With MS-PBEl, we obtain for PdGa (Pm-3m, No. 221) a DOS near EF (about ±0.4 eV) of 0.343 states/eV per atom.
Calculations on ordered MgS0.5Se0.5 (R-3m, No. 166) with HSE06 hybrid DFT yield a calculated smallest direct gap of 3.702 eV.
Calculations on rock-salt AlN (-1.6% uniaxial strain along [111]) with HSE06+BSE yield a refractive index n at 589 nm with electron-hole interaction of 2.347. Experimentally, unstrained AlN (P63mc) has a refractive index of 2.15 (at 413.3 nm).
Calculations on SnTaF6 (Fm-3m) (on the lattice of FeTaF6) with vdW-DF-cx yield a DOS near EF (about ±0.2 eV) of 1.505 states/eV per atom.
With r2SCAN meta-GGA, we obtain for BaHOI (P63mc) (at 1.5 GPa) a mean atomic volume of 25.3 Å³/atom.
Calculations on γ-GaSe (R3m) with r2SCAN+D3(BJ) yield a mean atomic volume of 24.5 Å³/atom. In experiments on GaSe (P63/mmc), the volume is 24.13 Å³/atom (diffraction).
With PET-OMAD-S (machine-learned potential), we obtain for TiSiO4 (P2/c) a G_VRH of 125.8 GPa, a Hill Young's modulus EH of 323.8 GPa, a Poisson's ratio νH in the Hill approximation of 0.288, a speed of sound (longitudinal, polycrystalline) of 9.839 km/s, a shear sound speed (polycrystalline) of 5.373 km/s and a Debye temperature (elastic) of 861.1 K.
Calculations on La2PtPdP2 (P-6m2) (+2% biaxial strain in the (0001) plane) with DFT (PBEsol) yield a mean atomic volume of 20.9 Å³/atom.
Calculations on Cs2KTlF4 (Cm, No. 8) with DFT-LDA yield an E_f of -2.56 eV/atom.
Calculations on BaGeF6 (R-3, No. 148) with DFT-LDA (remark: doubtful) yield a direction-averaged hole mass mh (harmonic mean) of 6.237 m_0.
With r2SCAN+D3(BJ), we obtain for PtNiSe4 (P2/m, No. 10) a mean distance between the selenium site and the 3 closest atoms of 2.453 Å.
Calculations on Co4Al3Ge (P4/mmm, No. 123) with DFT (PBEsol) (remark: without LO-TO splitting) yield an ω_max(Γ) of 385 1/cm.
With HSE06+D3(BJ), we obtain for ordered In0.5Ga0.5S0.25Se0.75 (Pm, No. 6) (-3% biaxial strain in the (001) plane) a calculated smallest direct gap of 1.913 eV, a total energy per atom referenced to zero strain of 15.93 meV atom⁻¹ and a direction-averaged in-plane stress σip (positive for tension) of -3.562 GPa.
With DFT (PBEsol), we obtain for AgCuGa2Se4 (I-42m, No. 121) (remark: without LO-TO splitting) an ω_max(Γ) of 255 1/cm.
With r2SCAN+D4, we obtain for ordered ZnSiP1.5As0.5 (C2, No. 5) an orientationally averaged electronic relative permittivity εr,∞ of 9.842 and a zero-frequency electronic refractive index (directional average) of 3.137.
Calculations on CaYIr3Rh (R3m, No. 160) with r2SCAN meta-GGA yield an E_f of -0.70 eV/atom.